DFT results

With DFT-r2SCAN, we obtain for orthorhombic LaY2ScP4 (Imma, #74) (-0.75% isotropic strain within the (001) plane) a calculated band gap of 0.00 eV.
Calculations on rhombohedral Mg2Cu3Si (R-3m, #166) with PET-OMat-S (machine-learned potential) yield a lowest optical phonon at the zone centre (negative if imaginary) of 91.62 cm⁻¹.
Calculations on Hf2TiSe6 (C2/m) with HSE06+D3 yield a calculated smallest direct gap of 0.739 eV.
Calculations on rhombohedral PtMo2Te3Se3 (R3, #146) with rev-vdW-DF2 yield a volume of 23.4 Å³ per atom.
Calculations on cubic Li4HF3 (Pm-3m, #221) (uniaxially strained by -0.75% along [111]) with TPSSh yield a calculated band gap of 8.37 eV.
Calculations on orthorhombic AgZn2GaS4 (Ama2, #40) with DFT-r2SCAN yield a volume of 20.6 Å³ per atom.
Calculations on a sheet of FeCl2 with DFT (LDA) yield a density of states within about 0.2 eV of the Fermi level of 0.701 states/eV per atom, a spin polarisation near the Fermi level of -100 % and a largest spin moment on one atom of 3.431 μB.
Calculations on tetragonal Ag2Ni5 (I4/mmm, #139) with DFT-PBEsol yield a formation energy of 0.13 eV per atom.
Calculations on tetragonal ordered SrSnSe0.5S1.5 (I4/mmm, #139) with WC (remark: doubtful: it includes the strain energy of another functional's geometry) yield a formation energy of -1.43 eV per atom.
With MEAM (force field), we obtain for orthorhombic MnNi3Co2 (Amm2, #38) a shear modulus (Hill average) of 80.72 GPa, a Young's modulus (Hill average) of 211.9 GPa, a Poisson's ratio (Hill average) of 0.312, a longitudinal speed of sound in a polycrystal of 5.861 km/s, a transverse speed of sound in a polycrystal of 3.061 km/s and an elastic Debye temperature of 455.6 K.
Calculations on Sc6HfZr (Pmm2) with DFT-r2SCAN yield a density of states within about 0.2 eV of the Fermi level of 1.616 states/eV per atom.
Calculations on cubic TiTaCr4 (F-43m, #216) with SevenNet-0 (machine-learned potential) yield a longitudinal speed of sound in a polycrystal of 5.565 km/s, a transverse speed of sound in a polycrystal of 1.975 km/s and an elastic Debye temperature of 279.2 K.
Calculations on triclinic ordered CsSbTe0.5Se1.5 (P1, #1) with SCAN (remark: doubtful) yield a hole mass (harmonic mean over directions) of 2.859 m_e.
Calculations on orthorhombic NiAuIn (Imma, #74) (uniaxially strained by +0.8% along [010]) with SevenNet-0 (machine-learned potential) (remark: doubtful: it relaxed to a cell whose proportions differ from the given one's by over 8%) yield a volume of 18.5 Å³ per atom.
With MACE-MPA-0 (machine-learned potential), we obtain for rhombohedral Al3Ga4P6As (R3m, #160) a bulk modulus of 86 GPa.
Calculations on tetragonal Hf2Ge (I4/mcm, #140) (uniaxially strained by +0.5% along [001]) with DFT-HSE06 yield a calculated band gap of 0.00 eV. As measured, unstrained Hf2Ge (I4/mcm) has a band gap of 0 eV (metallic, no gap).
With MS-B86bl, we obtain for Sr2Pd3AuBi4 (P-4m2) (remark: doubtful: it includes the strain energy of another functional's geometry) a formation energy of -0.59 eV per atom.
With EAM (force field), we obtain for tetragonal WCo3Al2 (P4/mmm, #123) (remark: doubtful: it relaxed to a cell whose proportions differ from the given one's by over 8%) a lowest optical phonon at the zone centre (negative if imaginary) of 86.29 cm⁻¹.
Calculations on davemaoite (CaSiO3) (Pm-3m, #221) (-0.75% isotropic strain within the (001) plane) with r2SCANh yield a calculated smallest direct gap of 7.069 eV, an energy relative to the unstrained cell of 1.565 meV/atom and a mean in-plane stress, positive in tension of -3.318 GPa.
With v2-sregTM, we obtain for FeIn2S4 (I-4) a largest spin moment on one atom of 3.252 μB.
Calculations on HgFe (P4/mmm) (on the lattice of PtFe) with PBEsol+DMFT yield a calculated band gap of 0.00 eV.
With DFT-r2SCAN, we obtain for 6H-Ba4Ta2O9 (P63/m, #176) (uniaxially strained by +2.4% along [1-100]) an energy relative to the unstrained cell of 2.815 meV/atom and a uniaxial stress, positive in tension of 2.211 GPa.
With SCAN, we obtain for trigonal ordered Cs1.5Na1.5P (P3m1, #156) (remark: doubtful: it includes the strain energy of another functional's geometry) a formation energy of -0.34 eV per atom.
With r2SCAN+D3(BJ), we obtain for trigonal HfW2S8 (P-3m1, #164) a formation energy of -0.67 eV per atom.